Computed values

## TaW2Mo3 in Pm, monoclinic, +0.75% uniaxial strain parallel to [100]
DFT-PBEsol results
density of states within about 0.2 eV of the Fermi energy: 0.449 states/eV per atom
strain energy E_s: 0.768 meV per atom
σ_uniaxial (tensile > 0): 2.169 GPa

## elemental silver in C2/m, monoclinic, +1.2% (001) biaxial strain
DFT-PBE results
V/N: 17.9 Å³/atom
measured: unstrained Ag (Fm-3m): volume 16.87 Å³/atom (diffraction)